At the DFT-r2SCAN level, Al3 C4 Hf1 Zr1 (space group P-6m2) (remark: doubtful) shows a DOS near EF (about ±0.4 eV) of 0.098 states/eV per atom. According to DFT-PBE, RuNiSnSi (space group Pmn21) (+0.8% biaxial strain in the (100) plane) has a DOS near EF (about ±0.2 eV) of 0.445 states/eV per atom and an average in-plane normal stress (+ tensile, − compressive) of 0.969 GPa. According to PW91, a 2D slab of As1 Co2 I1 (remark: doubtful) has a workfunction of 4.2 eV. At the PET-OMat-S (machine-learned potential) level, O5 Ti1 W1 (space group Pmn21) ((010) in-plane biaxial strain of +1%, no out-of-plane cell relaxation) shows an energy difference ΔE with respect to the unstrained lattice of 3.656 meV/atom and an average in-plane normal stress (+ tensile, − compressive) of 4.196 GPa. According to SevenNet-0 (machine-learned potential), Nb6 Zn7 (space group R-3m) has an atomic volume of 16 Å^3/atom. According to GW (G₀W₀@PBE), tetragonal lead titanate (uniaxially strained by +2.4% along [100], zero transverse strain) has a calculated bandgap of 3.6 eV. According to DFT-PBE, H2 Nb1 O6 Ta1 (space group C2/c) has a ρ_calc of 4.747 g cm⁻³, a mean nearest-neighbor separation of 1.508 Å, a cell length a of 5.544 Å, a unit cell dimension b of 9.500 Å, a c-axis lattice parameter of 9.912 Å and a β (conventional cell) of 94.68 deg. According to DFT (LDA), a 2D slab of ordered TiS1.5Se0.5 has a workfunction of 5.8 eV. According to DFT-PBEsol, Hf3 O8 Sn1 (space group Pmm2) has a conduction-band effective mass of 0.43 m_0. At the DFT (LDA) level, Heusler MnCo2Si (space group Fm-3m) (remark: doubtful: it includes the strain energy of another functional's geometry) shows a formation energy per atom of -0.4 eV atom⁻¹. As measured, it has a formation enthalpy of -169 kJ/mol, or -0.439 eV per atom (at 298 K, by direct synthesis calorimetry). According to PET-OMat-S+D3(BJ) (machine-learned potential), hexagonal cadmium selenide (-1% uniaxial strain parallel to [0001]) has an atomic volume of 29 Å^3/atom. Experiment gives unstrained CdSe (P63mc) a volume of 28.05 Å³/atom (diffraction). At the PBE+D3(BJ) level, Nb1 S1 Se1 (space group P63mc) (remark: without LO-TO splitting) shows a highest phonon wavenumber at q = 0 (without LO–TO splitting) of 374 cm⁻¹. According to optB88-vdW, 1T-hafnium diselenide (space group P-3m1) (biaxially strained by +1.5% in the (0001) plane) has a calculated minimum vertical band gap of 1.327 eV. As measured, unstrained HfSe2 (1T, P-3m1) has a smallest direct gap of 2.02 eV (reflectivity). According to r2SCAN+rVV10, SnPBr (space group P3m1) (remark: without LO-TO splitting) has a highest phonon wavenumber at q = 0 (without LO–TO splitting) of 316 cm⁻¹. According to DFT-r2SCAN, Co1 Cu1 F6 Ni1 (space group P42nm) has a magnetization M of 0.0 μB/atom. According to PET-OMAD-S+D3(BJ) (machine-learned potential), ordered In0.75Ga0.25Te (space group Cm) has a compression modulus of 31 GPa. At the SevenNet-l3i5 (machine-learned potential) level, ZrSi4C5 (space group I-4) shows a lowest ω_opt(Γ) (< 0 if imaginary) of 181.0 cm⁻¹. At the PW91 level, Pb2HfSnO6 (space group R3m) shows an atomic volume of 15 Å^3/atom. According to B3LYP, InGaAlSb3 (space group P1) (Imm2 order) (remark: doubtful: it includes the strain energy of another functional's geometry) has a total energy with respect to the Cm-ordered phase of -0.119 meV/atom. At the DFT-r2SCAN level, IrCoAl2 (space group Fm-3m) (+2% uniaxial strain along [111]) shows a DOS near EF (about ±0.2 eV) of 0.364 states/eV per atom and an average vF of 3.487 10⁵ m/s. According to optB86b-vdW, Hf1 Nb2 O8 V1 (space group Cmmm) (remark: doubtful: the average over energy may be far from the value at the Fermi level itself, and can even change the other way) has a DOS near EF (about ±0.4 eV) of 0.410 states/eV per atom. According to DFT-r2SCAN, B1 Fe2 Sb1 (space group P21) ((001) in-plane biaxial strain of +2.25%, no out-of-plane cell relaxation) has a DOS near EF (about ±0.2 eV) of 0.474 states/eV per atom, a degree of spin polarisation around EF of -42.03 % and a maximum local spin moment of 2.693 μB. At the DFT-HSE06 level, A-type lanthanum oxide ((0001) in-plane biaxial strain of +3%, no out-of-plane cell relaxation) shows a calculated bandgap of 5.0 eV. Measurements on unstrained La2O3 (P-3m1) find a band gap of 5.7 eV. At the optB88-vdW level, ordered In0.5Ga0.5Se (space group P-3m1) shows a formation energy per atom of -0.5 eV atom⁻¹.